Calculated properties

AlAs, (10-10)-cut slab, thickness ≈ 14 Å, Sb substituted for the outermost As by GLLB-SC -> computed lowest direct band-gap energy E_dir 1.595 eV
wurtzite MgTe (P63mc), neutral Cu interstitial, under -0.75% of biaxial strain in the (0001) plane, 36-atom cell by PBEsol+D3 (remark: doubtful) -> cell spin magnetic moment 0.242 μ_B, largest on-site spin moment 0.081 μ_B
AsCd (Pbca), (010) surface plane, 11.7-Å-thick slab by HSE06@PBE -> conduction band minimum below the vacuum level 3.9 eV
AsCdIZn (R3m), (11-20) surface plane, 8.9-Å-thick slab by GGA-PBEsol -> surface energy 0.2 J m⁻²
Pb5SSe2Te2 (R3m), (010) surface plane, 4.4-Å-thick slab by GGA-PBEsol -> surface energy 0.3 J m⁻²
As2Se3 (C2/m), neutral selenium-on-arsenic antisite (Se_As) (3-fold site), supercell of 30 atoms by PBE+D3(BJ) -> mean radial displacement of the defect's first coordination shell (positive outward) 0.170 Å, displacement d_max of the most displaced host atom 0.264 Å
Si2N2O (Cmc21), (110) surface, 18.8 Å film by PBE0 -> valence band maximum below the vacuum level 8.0 eV
GeSbScTe4 (R3m) by LDA -> computed VBM–CBM gap 0.2 eV
ClFPb (P6_3/mmc) by GGA-PBE -> volume per atom 22 Å³ per atom; vs lab value: ClFPb (P4/nmm): volume = 20.31 Å³/atom (diffraction)
CoFeNi (Imm2), (010) surface plane, 8.7-Å-thick slab by LDA (remark: doubtful) -> magnetization M 1.6 μB per atom
In3Li (Pm-3m) by r²SCAN -> a-axis lattice constant 4.505 Å, density 6.382 g cm⁻³, mean nearest-neighbour (NN) spacing 3.185 Å, average distance from In to its 12 nearest neighbors 3.185 Å
CSi (Cm) by GGA-PBEsol -> computed VBM–CBM gap 1.9 eV; vs lab value: CSi (α (wurtzite), P63mc): band gap = 3.3 eV (indirect)
BAs, Si substituting for B in a sheet, 1 in 16 by GGA-PBEsol -> conduction band minimum below the vacuum level 4.6 eV
SSeTi (P3m1), 2D form, 3-layer by LDA (remark: doubtful) -> E_vac − E_F 5.8 eV
SiO2 (P1), neutral F interstitial, 24-atom cell, O-rich by SevenNet-0 (machine-learned potential) -> defect formation enthalpy ΔH_f -0.2 eV
AlHO2 (Cmc2_1), 2D form, 3-layer by MACE-MPA-0+D3(BJ) (machine-learned potential) -> energy of cleavage 1.1 J m⁻²
epsilon-Ag3Sn, (001) surface plane, 15.8-Å-thick slab by GGA-PBE -> mean nearest-neighbour (NN) spacing 2.953 Å, slab thickness between the outermost nuclei 13.92 Å, closest atom–atom distance 2.890 Å
CsCl-type YZn, substitutional copper impurity at the zinc site (Cu_Zn), site fraction 1/16 by MACE-MPA-0 (machine-learned potential) -> substitution energy E_sub 0.3 eV
ordered Hf0.5Zr0.5S3, 2D form by PET-OMAD-S+D3(BJ) (machine-learned potential) -> ΔE_mix vs. isostructural 2D ZrS3 and 2D HfS3 -0.251 meV per atom
Mg4SSe3 (P-6m2), (11-20) surface, 11.1 Å film by PET-OMat-S (machine-learned potential) -> surface energy 0.4 J m⁻²
GeMoSi (Pnma), neutral silicon monovacancy (V_Si), supercell of 24 atoms by GGA-PBEsol -> electronic density of states near the Fermi level (within about 0.4 eV) 0.413 states/eV per atom
CdZnSSe (Pmc21), neutral Zn vacancy, 32-atom cell by GGA-PBEsol (remark: doubtful: the moment doesn't fit the electron count, so bands are partly filled on this k-mesh) -> cell spin magnetic moment 0.524 μ_B, largest on-site spin moment 0.057 μ_B
CGeSi6Sn4 (Pm) by r²SCAN -> a-axis lattice constant 5.667 Å, b 3.850 Å, length of lattice vector c 12.25 Å, ∠(a, c) of the conventional cell 90.21 °
MoS6Se2W3 (P3m1) by HSE06@PBE -> computed maximum gap around the Fermi energy 1.237 eV, computed energy gap between occupied and unoccupied states 1.237 eV